When Hf7Ti(CN2)16 (C2, monoclinic) is calculated with r²SCAN, harmonic, the lowest optical phonon frequency ω_opt(Γ) in r2SCAN (< 0 if imaginary) is 56 1/cm, the highest Γ-point phonon frequency without LO-TO splitting (r2SCAN) is 2308 1/cm, the r2SCAN minimum phonon frequency ω_min over cell-doubling modes (< 0 if imaginary) is 23 1/cm, the wavenumber of the largest imaginary mode at the r²SCAN level (written as negative, 0 if absent) is 0 1/cm, the maximum phonon energy ħω_max (r²SCAN) is 2308 1/cm and the mean vibrational frequency from the r²SCAN functional is 607 1/cm.

When Ti4Sb3 (I-43d) is calculated with r²SCAN, harmonic, the lowest optical phonon frequency ω_opt(Γ) in r2SCAN (< 0 if imaginary) is 66 1/cm, the highest Γ-point phonon frequency without LO-TO splitting (r2SCAN) is 245 1/cm, the r2SCAN minimum phonon frequency ω_min over cell-doubling modes (< 0 if imaginary) is 52 1/cm, the wavenumber of the largest imaginary mode at the r²SCAN level (written as negative, 0 if absent) is 0 1/cm, the maximum phonon energy ħω_max (r²SCAN) is 245 1/cm and the mean vibrational frequency from the r²SCAN functional is 163 1/cm.

Experiment gives InP (F-43m) a highest zone-centre phonon of 305 cm⁻¹ (zinc blende, single crystal, 300 K, Raman scattering). We ran r²SCAN+rVV10, harmonic on zinc-blende indium(III) phosphide (F-43m, cubic) and found that its lowest optical phonon frequency ω_opt(Γ) in r2SCAN (< 0 if imaginary) is 300 1/cm, its highest Γ-point phonon frequency without LO-TO splitting (r2SCAN) is 300 1/cm, its r2SCAN minimum phonon frequency ω_min over cell-doubling modes (< 0 if imaginary) is 53 1/cm, its wavenumber of the largest imaginary mode at the r²SCAN level (written as negative, 0 if absent) is 0 1/cm, its maximum phonon energy ħω_max (r²SCAN) is 346 1/cm and its mean vibrational frequency from the r²SCAN functional is 208 1/cm.

We ran r²SCAN, harmonic on MnNi3Ge2 (P63/mmc, hexagonal) and found that its lowest optical phonon frequency ω_opt(Γ) in r2SCAN (< 0 if imaginary) is 64 1/cm, its highest Γ-point phonon frequency without LO-TO splitting (r2SCAN) is 275 1/cm, its r2SCAN minimum phonon frequency ω_min over cell-doubling modes (< 0 if imaginary) is 36 1/cm, its wavenumber of the largest imaginary mode at the r²SCAN level (written as negative, 0 if absent) is 0 1/cm, its maximum phonon energy ħω_max (r²SCAN) is 292 1/cm and its mean vibrational frequency from the r²SCAN functional is 172 1/cm.

Experimentally, ZrO2 (monoclinic, P21/c) has a highest zone-centre phonon of 757 cm⁻¹ (highest Raman-active mode, Raman spectroscopy). We ran r²SCAN, harmonic on cubic ZrO2 (Fm-3m) and found that its lowest optical phonon frequency ω_opt(Γ) in r2SCAN (< 0 if imaginary) is 243 1/cm, its highest Γ-point phonon frequency without LO-TO splitting (r2SCAN) is 574 1/cm, its r2SCAN minimum phonon frequency ω_min over cell-doubling modes (< 0 if imaginary) is -217 1/cm, its wavenumber of the largest imaginary mode at the r²SCAN level (written as negative, 0 if absent) is -217 1/cm and its maximum phonon energy ħω_max (r²SCAN) is 691 1/cm.

When Ag2BeSiS4 (I-4, tetragonal) is calculated with r²SCAN, harmonic, the lowest optical phonon frequency ω_opt(Γ) in r2SCAN (< 0 if imaginary) is 39 1/cm, the highest Γ-point phonon frequency without LO-TO splitting (r2SCAN) is 522 1/cm, the r2SCAN minimum phonon frequency ω_min over cell-doubling modes (< 0 if imaginary) is 36 1/cm, the wavenumber of the largest imaginary mode at the r²SCAN level (written as negative, 0 if absent) is 0 1/cm, the maximum phonon energy ħω_max (r²SCAN) is 569 1/cm and the mean vibrational frequency from the r²SCAN functional is 258 1/cm.

We ran r²SCAN, harmonic on Sr2PdGe (Amm2, orthorhombic) and found that its lowest optical phonon frequency ω_opt(Γ) in r2SCAN (< 0 if imaginary) is 51 1/cm, its highest Γ-point phonon frequency without LO-TO splitting (r2SCAN) is 207 1/cm, its r2SCAN minimum phonon frequency ω_min over cell-doubling modes (< 0 if imaginary) is 38 1/cm, its wavenumber of the largest imaginary mode at the r²SCAN level (written as negative, 0 if absent) is 0 1/cm, its maximum phonon energy ħω_max (r²SCAN) is 207 1/cm and its mean vibrational frequency from the r²SCAN functional is 103 1/cm.

We ran r²SCAN+rVV10, harmonic on BaPd2Zn2 (I4/mmm, tetragonal) and found that its lowest optical phonon frequency ω_opt(Γ) in r2SCAN (< 0 if imaginary) is 51 1/cm, its highest Γ-point phonon frequency without LO-TO splitting (r2SCAN) is 175 1/cm, its r2SCAN minimum phonon frequency ω_min over cell-doubling modes (< 0 if imaginary) is 23 1/cm, its wavenumber of the largest imaginary mode at the r²SCAN level (written as negative, 0 if absent) is 0 1/cm, its maximum phonon energy ħω_max (r²SCAN) is 186 1/cm and its mean vibrational frequency from the r²SCAN functional is 113 1/cm.

We ran r²SCAN, harmonic on Ba4Nb3O10 (I4/mmm, tetragonal) and found that its lowest optical phonon frequency ω_opt(Γ) in r2SCAN (< 0 if imaginary) is 57 1/cm, its highest Γ-point phonon frequency without LO-TO splitting (r2SCAN) is 549 1/cm, its r2SCAN minimum phonon frequency ω_min over cell-doubling modes (< 0 if imaginary) is 28 1/cm, its wavenumber of the largest imaginary mode at the r²SCAN level (written as negative, 0 if absent) is 0 1/cm, its maximum phonon energy ħω_max (r²SCAN) is 659 1/cm and its mean vibrational frequency from the r²SCAN functional is 290 1/cm.

We ran r²SCAN, harmonic on Ba3ZnAl4 (Pmmn, orthorhombic) and found that its lowest optical phonon frequency ω_opt(Γ) in r2SCAN (< 0 if imaginary) is 28 1/cm, its highest Γ-point phonon frequency without LO-TO splitting (r2SCAN) is 328 1/cm, its r2SCAN minimum phonon frequency ω_min over cell-doubling modes (< 0 if imaginary) is -12 1/cm, its wavenumber of the largest imaginary mode at the r²SCAN level (written as negative, 0 if absent) is -12 1/cm and its maximum phonon energy ħω_max (r²SCAN) is 329 1/cm.

We ran r²SCAN+rVV10, harmonic on BaSnS3 (Pnma) and found that its lowest optical phonon frequency ω_opt(Γ) in r2SCAN (< 0 if imaginary) is 49 1/cm, its highest Γ-point phonon frequency without LO-TO splitting (r2SCAN) is 333 1/cm, its r2SCAN minimum phonon frequency ω_min over cell-doubling modes (< 0 if imaginary) is 27 1/cm, its wavenumber of the largest imaginary mode at the r²SCAN level (written as negative, 0 if absent) is 0 1/cm, its maximum phonon energy ħω_max (r²SCAN) is 340 1/cm and its mean vibrational frequency from the r²SCAN functional is 180 1/cm.

We ran r²SCAN, harmonic on ThAl12 (I4/mmm, tetragonal) and found that its lowest optical phonon frequency ω_opt(Γ) in r2SCAN (< 0 if imaginary) is 91 1/cm, its highest Γ-point phonon frequency without LO-TO splitting (r2SCAN) is 429 1/cm, its r2SCAN minimum phonon frequency ω_min over cell-doubling modes (< 0 if imaginary) is 55 1/cm, its wavenumber of the largest imaginary mode at the r²SCAN level (written as negative, 0 if absent) is 0 1/cm, its maximum phonon energy ħω_max (r²SCAN) is 453 1/cm and its mean vibrational frequency from the r²SCAN functional is 218 1/cm.

When CsIrO4 (I41/a, tetragonal) is calculated with harmonic phonons (r²SCAN, with PBEsol+U's Born charges), the lowest optical phonon frequency ω_opt(Γ) in r2SCAN (< 0 if imaginary) is 27 1/cm, the highest Γ-point phonon frequency without LO-TO splitting (r2SCAN) is 901 1/cm, the r2SCAN minimum phonon frequency ω_min over cell-doubling modes (< 0 if imaginary) is 11 1/cm, the wavenumber of the largest imaginary mode at the r²SCAN level (written as negative, 0 if absent) is 0 1/cm, the maximum phonon energy ħω_max (r²SCAN) is 901 1/cm and the mean vibrational frequency from the r²SCAN functional is 278 1/cm.

When BaYFe2O5 (Pmma, orthorhombic) is calculated with r²SCAN, harmonic, the lowest optical phonon frequency ω_opt(Γ) in r2SCAN (< 0 if imaginary) is -52 1/cm, the highest Γ-point phonon frequency without LO-TO splitting (r2SCAN) is 585 1/cm, the r2SCAN minimum phonon frequency ω_min over cell-doubling modes (< 0 if imaginary) is 36 1/cm, the wavenumber of the largest imaginary mode at the r²SCAN level (written as negative, 0 if absent) is -52 1/cm and the maximum phonon energy ħω_max (r²SCAN) is 633 1/cm.

We ran r²SCAN, harmonic on ZnAl2GeN4 (Pmn21) and found that its lowest optical phonon frequency ω_opt(Γ) in r2SCAN (< 0 if imaginary) is 141 1/cm, its highest Γ-point phonon frequency without LO-TO splitting (r2SCAN) is 793 1/cm, its r2SCAN minimum phonon frequency ω_min over cell-doubling modes (< 0 if imaginary) is 117 1/cm, its wavenumber of the largest imaginary mode at the r²SCAN level (written as negative, 0 if absent) is 0 1/cm, its maximum phonon energy ħω_max (r²SCAN) is 869 1/cm and its mean vibrational frequency from the r²SCAN functional is 473 1/cm.

We ran r²SCAN, harmonic on Ca3Ga3Al (Imm2) and found that its lowest optical phonon frequency ω_opt(Γ) in r2SCAN (< 0 if imaginary) is 69 1/cm, its highest Γ-point phonon frequency without LO-TO splitting (r2SCAN) is 327 1/cm, its r2SCAN minimum phonon frequency ω_min over cell-doubling modes (< 0 if imaginary) is 29 1/cm, its wavenumber of the largest imaginary mode at the r²SCAN level (written as negative, 0 if absent) is 0 1/cm, its maximum phonon energy ħω_max (r²SCAN) is 327 1/cm and its mean vibrational frequency from the r²SCAN functional is 152 1/cm.